crystal & symmetry & case & theory & result & experiment \\
\hline
orthorhombic Sr$_{2}$PdO$_{3}$ & Immm & +2% strain along [001], no Poisson relaxation & GGA-PBEsol & lowest ω$_{opt}$(Γ) (< 0 if imaginary) -165.1 1/cm & - \\
GeTi3O8 & P-4m2 & - & GGA-PBE & lowest ω$_{opt}$(Γ) (< 0 if imaginary) 71.76 1/cm; one-third of the trace of the high-frequency dielectric tensor 6.043; long-wavelength index of refraction (isotropic average) 2.458; Δn (n$_{e}$ − n$_{o}$) -0.052 & - \\
tetragonal ZrHfN$_{2}$ & P4/mmm & - & GGA-PBE & lowest ω$_{opt}$(Γ) (< 0 if imaginary) 173.4 1/cm & - \\
tetragonal gallium phosphide (GaP) & I4mm & under 1.5 GPa pressure & optB88-vdW & lowest ω$_{opt}$(Γ) (< 0 if imaginary) 193.2 1/cm & - \\
rhombohedral Na$_{2}$TaNbO$_{6}$ & R3 & (0001) biaxial strain, ε = -1.5% & GGA-PBE & lowest ω$_{opt}$(Γ) (< 0 if imaginary) 132.6 1/cm & - \\
tetragonal MgPbO$_{2}$ & P4mm & - & PBE+D3(BJ) & lowest ω$_{opt}$(Γ) (< 0 if imaginary) 180.2 1/cm & - \\
tetragonal SrPt$_{2}$BiP & I4mm & - & PET-OMat-S (machine-learned potential) & lowest ω$_{opt}$(Γ) (< 0 if imaginary) -82.63 1/cm & - \\
monoclinic lithium tellurite (Li$_{2}$TeO$_{3}$) & Cc & - & MACE-MPA-0 (machine-learned potential) & lowest ω$_{opt}$(Γ) (< 0 if imaginary) 58.83 1/cm & - \\
ScInN2 & R-3m & - & GGA-PBEsol & lowest ω$_{opt}$(Γ) (< 0 if imaginary) 133.2 1/cm; one-third of the trace of the high-frequency dielectric tensor 9.049 & - \\
rhombohedral yttrium orthoaluminate (YAlO$_{3}$) & R$\bar{3}$c & - & GGA-PBEsol & lowest ω$_{opt}$(Γ) (< 0 if imaginary) 12.75 1/cm; one-third of the trace of the high-frequency dielectric tensor 4.278; long-wavelength index of refraction (isotropic average) 2.068; Δn (n$_{e}$ − n$_{o}$) -0.048 & YAlO3 (Pnma): size of the birefringence 0.017 (single crystal, at 589 nm); YAlO3 (orthorhombic distorted perovskite (Pbnm), Pnma): electronic permittivity 3.7 (single crystal, along c, 300 K, spectroscopic ellipsometry); YAlO3 (orthorhombic, Pnma): refractive index 1.938 (single crystal, at 589 nm, birefringent) \\
Sn4Si3C & Pm & - & PET-OMAD-S (machine-learned potential) & lowest ω$_{opt}$(Γ) (< 0 if imaginary) 45.38 1/cm & - \\
AlB2-type titanium diboride & - & under 16 GPa pressure & GGA-PBEsol & lowest ω$_{opt}$(Γ) (< 0 if imaginary) 566.7 1/cm & - \\
FeCoPd2 & Pmmm & - & SevenNet-0 (machine-learned potential) & lowest ω$_{opt}$(Γ) (< 0 if imaginary) 53.01 1/cm & - \\
zinc-blende ZnS & F-43m & +1.5% biaxial strain in the (001) plane & BLYP & lowest ω$_{opt}$(Γ) (< 0 if imaginary) 232.9 1/cm & - \\
orthorhombic barium monogermanide (BaGe) & Cmcm & - & PET-OMat-S (machine-learned potential) & lowest ω$_{opt}$(Γ) (< 0 if imaginary) 67.44 1/cm & - \\
rhombohedral Mg$_{2}$LaTaO$_{6}$ & R$\bar{3}$ & - & MACE-MPA-0+D3(BJ) (machine-learned potential) & lowest ω$_{opt}$(Γ) (< 0 if imaginary) 68.30 1/cm & - \\